We ran hybrid DFT (HSE06) on TlRbO2 [R-3m] and found that its magnetic moment is 0.00 μB/atom.
When Ca5B2N4(N3)3 [R-3m] is calculated with DFT (PBE), the calculated density is 2.14 g/cc, the ΔE vs. competing phases is 91 meV per atom, the cohesive energy per atom is 5.12 eV per atom and the D(EF) is 0.17 per eV per atom.
We ran DFT (r2SCAN) on PbPt2 [Fd-3m] and found that its formation energy is -0.16 eV per atom.
We ran r2SCAN+U on Co3Mn4O8 [R-3m] and found that its mean atomic volume is 10.7 Å3/atom.
We ran DFT (r2SCAN) on beta-barium fluorozirconate and found that its mean atomic volume is 15.0 Å3/atom. In the lab, BaZrF6 (Cmme) shows a volume of 15.02 Å³/atom (293 K, diffraction).
When cerium monosilicide [Pnma] is calculated with DFT (r2SCAN), the mean atomic volume is 24.4 Å3/atom. When it is measured, the volume is 24.42 Å³/atom (diffraction).
We ran hybrid DFT (HSE06) on HfSc2CdO6 [R3] and found that its calculated energy band gap is 5.22 eV.
When Ir2OsRu [R-3] is calculated with DFT (r2SCAN), the r2SCAN (∂p/∂T)_V at room temperature is 7.29 MPa/K.
When ZnLi2SiS4 [I-4] is calculated with r2SCANh, the mean atomic volume is 19.3 Å3/atom.
We ran DFT (r2SCAN) on Cu5Na2S5 [P-6m2] and found that its magnetic moment is 0.00 μB/atom.
We ran DFT (r2SCAN) on Fe3Li8N6 [Ibam] and found that its calculated density is 3.17 g/cc, its cohesive energy per atom is 3.75 eV per atom and its D(EF) is 0.062 per eV per atom.
We ran r2SCAN+U on Al3Cr2V3O12 [R3] and found that its compression modulus is 238 GPa.
When MnNi2Li3O6 [C2] is calculated with r2SCAN+U, the max. atomic moment is 2.68 μB, the magnetisation μ0M is 0.70 T and the E(lowest non-FM order) − E(FM) is 5 meV per magnetic atom.
We ran r2SCAN+U on Mn2NaF7 [C2/c] and found that its magnetic moment is 0.80 μB/atom.
We ran r2SCAN+U on NaNi3O4 [Immm] (remark: the magnetic order is undecided) and found that its max. atomic moment is 1.67 μB, its magnetisation μ0M is 0.16 T, its magnitude of the spin polarisation of the Fermi-level density of states is 100 % and its E(lowest non-FM order) − E(FM) is -66 meV per magnetic atom.
When cesium trifluorostannate [P2_13] is calculated with r2SCAN+rVV10, the calculated density is 3.99 g/cc and the cohesive energy per atom is 4.04 eV per atom.
When (C2N2)(Cl2) [R-3m] is calculated with r2SCAN+D4, the mean atomic volume is 19.4 Å3/atom. In experiments on (C2N2)(Cl2) (Pmmn), the volume is 21.63 Å³/atom (diffraction).
When Rh2NiO6 [P4_2/mnm] is calculated with r2SCAN+U, the calculated density is 6.59 g/cc and the D(EF) is 0.47 per eV per atom.
When OsTiSrKO6 [P4mm] is calculated with r2SCAN+U, the mean atomic volume is 12.0 Å3/atom.
We ran r2SCAN+rVV10 on rock-salt thallous iodide and found that its calculated density is 6.55 g/cc and its cohesive energy per atom is 2.61 eV per atom. Measurements on TlI (Cmcm) find a density of 7.09 g/cm³ (specific gravity) and a cohesive energy of 2.1 eV per atom.
When lanthanum chromate(V) [I4_1/amd] is calculated with r2SCAN+U, the formation energy is -2.79 eV per atom.
When Ca2Mg3CdN4 [P3m1] is calculated with r2SCAN+rVV10, the magnetic moment is 0.00 μB/atom.
We ran DFT (PBE) on Co2CaP2 [I4/mmm] and found that its max. atomic moment is 0.58 μB, its magnetisation μ0M is 0.19 T, its magnitude of the spin polarisation of the Fermi-level density of states is 27 % and its E(lowest non-FM order) − E(FM) is 3 meV per magnetic atom. Measurements on Co2CaP2 (I4/mmm) find an ordered moment of 0.32 μB (collapsed tetragonal, powder, for Co, neutron diffraction).
We ran hybrid DFT (HSE06) on PbTl2Cl4 [I-42d] and found that its calculated direct gap Eg^dir is 3.63 eV.
We ran r2SCAN+rVV10 on cesium vanadium trioxide [Pbcm] and found that its calculated density is 4.13 g/cc, its ΔE vs. competing phases is -22 meV per atom and its cohesive energy per atom is 5.44 eV per atom.
When ReVCl6 [P31m] is calculated with r2SCAN+rVV10, the max. atomic moment is 2.05 μB, the magnetisation μ0M is 0.00 T and the E(lowest non-FM order) − E(FM) is -97 meV per magnetic atom.
When Mn3NiLi2O8 [R-3m] is calculated with DFT (PBE), the formation energy is -1.72 eV per atom.
When Fe5Na2O8 [C2] is calculated with DFT (r2SCAN), the calculated density is 3.74 g/cc, the ΔE vs. competing phases is 107 meV per atom and the cohesive energy per atom is 4.83 eV per atom.
When Fe3Ta [P3m1] is calculated with DFT (r2SCAN), the formation energy is -0.05 eV per atom.
We ran DFT (PBE) on SnNiGd [Pnma] and found that its mean atomic volume is 21.0 Å3/atom. Experimentally, it has a volume of 20.76 Å³/atom (diffraction).
We ran DFT (r2SCAN) on RbO3 [P21/c] and found that its calculated direct gap Eg^dir is 1.69 eV.
We ran DFT (r2SCAN) on rubidium tetrabromoaurate(III) [P2_1/c] and found that its mean atomic volume is 34.7 Å3/atom. When it is measured, the volume is 33.87 Å³/atom (diffraction).